First-principles data

[HSE06] Pb5C4Ge in Cm: theoretical energy gap = 0.0 eV
[PBEsol] RbCsTl2BrCl3 in Pm: incompressibility = 18 GPa
[PBEsol] Ca2Na2SeTeF2 in P4mm: Voigt–Reuss–Hill shear modulus = 19.52 GPa, Young's modulus (Voigt–Reuss–Hill average) = 51.10 GPa, single-crystal elastic constant C11 = 78.65 GPa, single-crystal elastic constant C12 = 22.05 GPa, single-crystal elastic constant C13 = 31.44 GPa
[SCAN+rVV10] GaAlSe3 in Cc: formation enthalpy = -0.8 eV/atom
[PET-OMAD-S (machine-learned potential)] PdCuAl2 in P4/mmm: V/N = 14 Å3/atom
[r2SCAN+rVV10] CdZn5S4Te2 in Cm: formation enthalpy = -0.8 eV/atom
[PET-OMat-S (machine-learned potential)] PtZnGa in P-62m: V/N = 16 Å3/atom
[rev-vdW-DF2] CaIn2TiO6 in R3 (remark: doubtful): harmonic mean of the directional hole effective masses = 3.832 m_e
[PBEsol+SOC] VTaNb in P3m1 (remark: doubtful: it includes the strain energy of another functional's geometry): formation enthalpy = 0.1 eV/atom
[LDA] CsRb2At3 in P-3m1: incompressibility = 13 GPa
[PBEsol] Rh2CuGa in Fm-3m, keeping the Rh2CuSn lattice: DOS within ~0.2 eV of EF = 1.143 states/eV per atom, mean Fermi velocity ⟨vF⟩ = 3.100 10⁵ m/s, orientationally averaged unscreened plasma frequency = 5.504 eV, directionally averaged resistivity–mean free path product = 7.830 10⁻¹⁶ Ω m²
[MACE-MPA-0 (machine-learned potential)] SrCdCu4O6 in Pmm2, +3.6% biaxial strain in the (001) plane, other dimensions held: strain energy Es = 27.60 meV atom⁻¹, half-trace of the in-plane stress tensor (compression negative) = 8.909 GPa
[PBEsol] CsMgAuS2 in Cmme: mean clamped-ion dielectric constant = 4.998, directionally averaged long-wavelength refractive index = 2.236
[LDA] WPt2In in P4/mmm: DOS within ~0.2 eV of EF = 0.630 states/eV per atom
[HSE06] CaMgZn2In in I-4m2, on the lattice of CaMgZn2Al: DOS within ~0.2 eV of EF = 0.389 states/eV per atom
[r²SCAN] YTl2BiSeS3 in Pm: harmonic mean of the directional hole effective masses = 0.404 m_e, ω_max(Γ) of the simulation cell = 248.1 cm-1, enthalpy of mixing ΔH_mix from the P2/m end members YTl2BiS4 and YTl2BiSe4 = 6.899 meV atom⁻¹
[PBEsol] ScIn2AlN4 in R3m (remark: without LO-TO splitting): highest phonon wavenumber at q = 0 (without LO–TO splitting) = 648 cm-1
[HSE06] La2Rh3Ni in R-3m: formation enthalpy = -0.7 eV/atom
[MS1] ScCuSi in P-62m: DOS within ~0.2 eV of EF = 0.177 states/eV per atom
[r²SCAN] silicon-III, +3% axial strain along [001] at fixed cross-section (remark: without LO-TO splitting): highest phonon wavenumber at q = 0 (without LO–TO splitting) = 447 cm-1 [observed: unstrained Si (Fd-3m): highest zone-centre phonon 520.9 cm⁻¹ (Raman)]
[HSE06] Ti2W3 in R-3m: lowest optical phonon frequency at Γ (imaginary shown as negative) = 153.2 cm-1
[HSE06] Pt3Al in Pm-3m, +1.6% biaxial strain in the (110) plane: V/N = 15 Å3/atom
[PET-MAD-S 1.6+D3(BJ) (machine-learned potential)] Cd5HgSe3Te3 in P3m1: incompressibility = 43 GPa
[PBEsol] Ca2OTe in I-42d: formation enthalpy = -2.2 eV/atom
[PBEsol] ReAlSi in I4mm (remark: without LO-TO splitting): highest phonon wavenumber at q = 0 (without LO–TO splitting) = 475 cm-1
[PBEsol] CoNiCu2 in I-4m2: lowest optical phonon frequency at Γ (imaginary shown as negative) = 198.3 cm-1
[SevenNet-l3i5 (machine-learned potential)] Zn2Hg2Se3Te in P3m1: single-crystal elastic constant C44 = 13.01 GPa, Poisson's ratio (Voigt–Reuss–Hill average) = 0.350, longitudinal wave velocity of the polycrystalline aggregate = 3.140 km s⁻¹, aggregate shear-wave velocity VS = 1.508 km s⁻¹, Debye characteristic temperature from elastic data = 164.9 K
[PBEsol] L12 Ni3Ge, under biaxial strain of -4.5% in the (111) plane, other dimensions fixed (remark: without LO-TO splitting): highest phonon wavenumber at q = 0 (without LO–TO splitting) = 377 cm-1
[r2SCAN+D4] RbBa2TlI6 in R3: formation enthalpy = -1.9 eV/atom
[rVV10] GeGaSbSe in P3m1: lowest optical phonon frequency at Γ (imaginary shown as negative) = 47.38 cm-1
[HSE03] orthorhombic copper germanate in Pmma, -1% (001) biaxial strain (remark: not the ground state): total magnetic moment per atom = 0.2 μB per atom
[HISS] Y2PdPtAu2Ag2 in C222: V/N = 19 Å3/atom